DFT results

La2TiNbO3N3 (space group R3); r2SCANh; computed minimum vertical gap between the valence and conduction bands 2.46 eV; computed band gap including spin-orbit coupling 2.36 eV; density 6.60 g/cm3; decomposition energy (negative if stable) 10 meV atom⁻¹
LaCu3O2(CO3) (space group P-1); r2SCAN+rVV10; computed minimum vertical gap between the valence and conduction bands 1.26 eV
aluminum hafnium selenide (Al2HfSe5) (space group P2_1/m); r2SCAN+rVV10; computed minimum vertical gap between the valence and conduction bands 0.26 eV
Mn4SiTe2 (space group I4/mmm); HSE06; computed minimum vertical gap between the valence and conduction bands 1.12 eV
Li2TcCl6 (space group P-31m); HSE06; computed minimum vertical gap between the valence and conduction bands 2.81 eV
nickel hafnium selenide (NiHfSe4) (space group P2); r2SCAN+rVV10; computed minimum vertical gap between the valence and conduction bands 0.43 eV
cesium barium manganese phosphide (Cs2BaMn4P4) (space group I4/mmm); HSE06; computed minimum vertical gap between the valence and conduction bands 1.22 eV
V2OF2 (space group P-3m1); HSE06; computed minimum vertical gap between the valence and conduction bands 4.13 eV
barium osmium oxide (BaOs2O6) (space group P4/mmm); r²SCAN; computed minimum vertical gap between the valence and conduction bands 0.72 eV
KGaSiO4 (space group P31c); HSE06; computed minimum vertical gap between the valence and conduction bands 5.85 eV
Ag2GeS3 (space group Cmc2_1); HSE06; computed minimum vertical gap between the valence and conduction bands 1.80 eV [lab value: smallest direct gap = 2.13 eV (powder, UV-vis diffuse reflectance)]
AgSbS2 (space group P2_1/c); HSE06; computed minimum vertical gap between the valence and conduction bands 1.37 eV [lab value: AgSbS2 (miargyrite, monoclinic, Cc): band gap = 1.72 eV (powder, diffuse reflectance spectroscopy)]